Simulation summary

We ran PET-OMat-S (machine-learned potential) on zinc-blende AlP in F-43m (+1.6% (001) biaxial strain) and found that its min. optical phonon freq. at Γ (imag. as negative) is 417.1 cm^-1.

We ran MACE-MPA-0 (machine-learned potential) on CdZnSn4O10 in Amm2 and found that its min. optical phonon freq. at Γ (imag. as negative) is 67.23 cm^-1.

We ran PBEsol on tetragonal NiO in P42/mmc and found that its min. optical phonon freq. at Γ (imag. as negative) is 216.1 cm^-1.

We ran PBEsol on tetragonal ordered TiPtSi0.5Ge0.5 in P-4m2 and found that its min. optical phonon freq. at Γ (imag. as negative) is 112.9 cm^-1.

When HfSnS4 in P-3m1 is calculated with optB88-vdW, the min. optical phonon freq. at Γ (imag. as negative) is 22.58 cm^-1.

When tetragonal Cr2LaKO6 in P4/mmm (under 4 GPa pressure) is calculated with PBE, the min. optical phonon freq. at Γ (imag. as negative) is 118.6 cm^-1.

We ran LDA on cubic InN (under uniaxial strain of -2% in the [111] direction) and found that its min. optical phonon freq. at Γ (imag. as negative) is 475.4 cm^-1.

We ran PBE on a sheet of Sb2SeTe2 (+2.4% biaxial strain in its plane) and found that its min. optical phonon freq. at Γ (imag. as negative) is 40.67 cm^-1.

We ran MACE-MPA-0 (machine-learned potential) on rhombohedral CsTe2Se6 in R-3m and found that its min. optical phonon freq. at Γ (imag. as negative) is -38.01 cm^-1.

We ran PBEsol on HfSiO4 in P-6m2 (-1.5% biaxial strain in the (0001) plane) and found that its min. optical phonon freq. at Γ (imag. as negative) is -63.01 cm^-1, its average electronic part of the relative permittivity is 2.247, its isotropically averaged refractive index n(λ → ∞) is 1.499 and its birefringence Δn (n_e − n_o) is 0.014. In experiments on unstrained HfSiO4 (phase not stated), the electronic permittivity is 3.8.

When trigonal ordered In0.5Ga0.5S0.25Se0.75 in P3m1 (-1% (0001) biaxial strain) is calculated with PBE+D3(BJ), the min. optical phonon freq. at Γ (imag. as negative) is 19.49 cm^-1.

We ran PBE on a free-standing 2D crystal of Pb3CaI8 (ε_biax = +0.75% in plane) and found that its min. optical phonon freq. at Γ (imag. as negative) is 23.09 cm^-1.

We ran LDA on tetragonal AlGaCdSe4 in I-4 and found that its min. optical phonon freq. at Γ (imag. as negative) is 66.85 cm^-1.

When orthorhombic NiSi in Pmmn is calculated with PBE, the min. optical phonon freq. at Γ (imag. as negative) is 174.0 cm^-1.

When tetragonal AlLiH4 in I41/a is calculated with PET-MAD-S 1.6 (machine-learned potential), the min. optical phonon freq. at Γ (imag. as negative) is 85.78 cm^-1.

When zinc-blende CdTe in F-43m ((001) biaxial strain, ε_∥ = +1.5%, ε_⊥ = 0) is calculated with PBEsol+D3, the min. optical phonon freq. at Γ (imag. as negative) is 141.1 cm^-1.

When orthorhombic ordered Cd0.4Hg0.4Zn0.2Te in Imm2 is calculated with LDA, the min. optical phonon freq. at Γ (imag. as negative) is 17.42 cm^-1.

We ran r2SCAN on trigonal ordered PbS0.5Se0.5 in P3m1 and found that its min. optical phonon freq. at Γ (imag. as negative) is 29.49 cm^-1.

We ran SevenNet-l3i5+D3(BJ) (machine-learned potential) on trigonal ordered Ga0.75Al0.25Te0.125Se0.875 in P3m1 and found that its min. optical phonon freq. at Γ (imag. as negative) is 10.42 cm^-1.

We ran LDA on B1 KF (+1.6% (001) biaxial strain) and found that its min. optical phonon freq. at Γ (imag. as negative) is 187.5 cm^-1.

When 3R-MoS2 in R3m (+1% biaxial strain in the (0001) plane, other dimensions held) is calculated with PBE+D3(BJ), the min. optical phonon freq. at Γ (imag. as negative) is 283.1 cm^-1, the average electronic part of the relative permittivity is 13.14 and the isotropically averaged refractive index n(λ → ∞) is 3.625. In the lab, unstrained MoS2 (2H, P63/mmc) shows an electronic permittivity of 15.2 (in the basal plane, infrared reflectivity). In the lab, unstrained MoS2 (3-layer polytype, R3m) shows a refractive index of 4.6 (at 760 nm, in the basal plane, s-SNOM imaging of waveguide modes).

We ran MEAM (force field) on tetragonal Co6NiMn in P4/mmm and found that its min. optical phonon freq. at Γ (imag. as negative) is 140.3 cm^-1.

We ran PET-OMat-S (machine-learned potential) on rhombohedral BiNaTe2 in R3m (remark: doubtful: it relaxed to a cell whose proportions differ from the given one's by over 8%) and found that its min. optical phonon freq. at Γ (imag. as negative) is 35.40 cm^-1.

When NaCl-type CeO ((111) biaxial strain, ε_∥ = -1.5%, ε_⊥ = 0) is calculated with PBEsol, the min. optical phonon freq. at Γ (imag. as negative) is 397.7 cm^-1.